Crystal  Space group  System  Theory  Remark  Result  expt.
Mg₇Li₉N₈  #216  -  r2SCAN meta-GGA  -  theoretical band gap 0.00 eV  -
BaIBr  #62  -  r²SCAN+rVV10  -  net magnetic moment 0.00 μB/atom  -
AlGeSiAs3  R3m  no spin  r2SCAN meta-GGA  -  density 4.36 g/cm³; cohesive energy 3.61 eV/atom; states at Fermi level 0.07 per eV per atom  -
Be₃MgKF₉  #173  -  r²SCAN0  -  theoretical band gap 10.99 eV  -
Mn₂Sr₂O₅  #55  -  DFT (PBE)  -  volume 12.7 Å³/atom  volume = 12.58 Å³/atom (diffraction)
CoSc₆Sb₂  #189  -  DFT (PBE)  -  formation energy -0.62 eV/atom  -
CoZrH₃  #63  -  DFT (PBE)  -  density 6.41 g/cm³; energy above competing phases -58 meV/atom; cohesive energy 4.02 eV/atom; states at Fermi level 0.37 per eV per atom  density = 6.5 g/cm³
TlCdPtSr₅  #69  -  r2SCAN meta-GGA  -  formation energy -0.49 eV/atom  -
PdBaF₄  #140  -  r2SCAN meta-GGA  -  density 5.11 g/cm³; energy above competing phases -9 meV/atom; cohesive energy 4.43 eV/atom  density = 5.16 g/cm³ (KBrF4 type, X-ray)
Mn₃MgPr₄O₁₂  #2  -  r2SCAN meta-GGA  4f moments left out  net magnetic moment 0.55 μB/atom  -
Be₃Ni₂B₂  #15  -  DFT (PBE)  -  density 5.03 g/cm³; energy above competing phases 56 meV/atom; cohesive energy 4.97 eV/atom; states at Fermi level 0.21 per eV per atom  -
VBO₄  #82  -  r2SCAN meta-GGA  -  density 2.49 g/cm³; energy above competing phases 10 meV/atom; cohesive energy 6.19 eV/atom  -
CoMnS2  P-3m1  -  r²SCAN+rVV10  -  density 5.04 g/cm³; energy above competing phases 107 meV/atom; cohesive energy 4.34 eV/atom; states at Fermi level 0.46 per eV per atom  -
PtCaO₃  #148  -  vdW-DF3-opt2  -  volume 12.8 Å³/atom  PtCaO3 (Cmcm): volume = 11.40 Å³/atom (diffraction)
MgLa₂Sb₄  #119  -  r2SCAN meta-GGA  -  formation energy -0.98 eV/atom  -
ZnYCsF₆  #74  -  DFT (PBE)  -  net magnetic moment 0.00 μB/atom  -